MgB₂C₂ (Pnnm, no. 58) / PBEsol / calculated direct gap E_g,dir: 1.702 eV
AlB₄N₅ (I4̄m2, no. 119), 7.5 GPa / r2SCAN50 / calculated direct gap E_g,dir: 8.171 eV
calcium tetrafluoroberyllate (I4₁/a, no. 88) / DSH / calculated direct gap E_g,dir: 14.40 eV
BeCd₂ZnSe₄ (R3m, no. 160), lattice parameters set to BeCd₂ZnS₄ values / HISS+SOC / calculated direct gap E_g,dir: 2.473 eV
Sr₂CdPSb (Cmc2₁, no. 36) / DD-RSH-CAM / calculated direct gap E_g,dir: 1.063 eV
stannite Cu2CdSnS4 (I-42m) / PBEsol+D3(BJ) (remark: doubtful: the gap is so narrow that the bands may be crossed or inverted) / calculated direct gap E_g,dir: 0.104 eV; vs measured: band gap = 1.39 eV (tetragonal)
Li₂CaSiSe₄ (I4̄, no. 82) / r2SCAN50 / calculated direct gap E_g,dir: 6.241 eV
Al₅P₂As₂Bi (R3m, no. 160) / MS0 (remark: doubtful: the gap is so narrow that the bands may be crossed or inverted) / calculated direct gap E_g,dir: 0.680 eV
K₂LuInO₄ (P2/m, no. 10) / PBEsol / calculated direct gap E_g,dir: 2.368 eV
GaAl₄As₅ (I4̄, no. 82) / PBEsol+D3(BJ) / calculated direct gap E_g,dir: 1.624 eV
Ga2AlP3 (I-4m2) / TASK / calculated direct gap E_g,dir: 2.555 eV
Al₂Se₂Te (I4₁md, no. 109) / LDA / calculated direct gap E_g,dir: 2.354 eV
SiSn (P6₃mc, no. 186) / LDA+SOC / calculated direct gap E_g,dir: 0.229 eV
ScAg₃As₂O₈ (C2/m, no. 12), 4 GPa / TASK / calculated direct gap E_g,dir: 2.402 eV
Cs2PbF6 (P-3m1), at 3 GPa / HSE06 / calculated direct gap E_g,dir: 5.936 eV
Ag2ZnGeS4 (I-42m) / HSE06 / calculated direct gap E_g,dir: 1.729 eV / reciprocal of the direction-averaged inverse hole effective mass: 0.452 m0; vs measured: band gap = 2.5 eV (tetragonal)
Rb₃KI₄ (Cmmm, no. 65), (001)-plane biaxial strain: -3%, cell clamped out of plane / HSE06 / calculated direct gap E_g,dir: 4.953 eV
ilmenite-type sodium metaniobate, (0001)-plane biaxial strain: +2%, cell clamped out of plane / HSE06 / calculated direct gap E_g,dir: 5.523 eV; vs measured: unstrained NaNbO3 (Pbcm): smallest direct gap = 4.45 eV (295 K, spectroscopic ellipsometry)
titanium orthosilicate (I4̄, no. 82) / GW (G₀W₀@HSE06) / calculated direct gap E_g,dir: 7.709 eV
GeSi₅ (I4̄m2, no. 119) / HSE06 / calculated direct gap E_g,dir: 1.194 eV
K2AlF5 (P4/mmm) / HSE06 / calculated direct gap E_g,dir: 8.559 eV
OII-hafnium(IV) oxide, (001)-plane biaxial strain: +2.4%, cell clamped out of plane / PBEsol / calculated direct gap E_g,dir: 3.321 eV; vs measured: unstrained HfO2 (monoclinic, P21/c): smallest direct gap = 5.61 eV (powder, 300 K, diffuse reflectance)
rhombohedral perovskite lanthanum aluminium oxide, -1% [112̄0] uniaxial strain / HSE06 / calculated direct gap E_g,dir: 4.928 eV; vs measured: unstrained LaAlO3 (perovskite, R-3c): band gap = 5.6 eV
two-layer pseudowollastonite (monocalcium silicate), (001)-plane biaxial strain: +2%, cell clamped out of plane / revPBE0 / calculated direct gap E_g,dir: 7.379 eV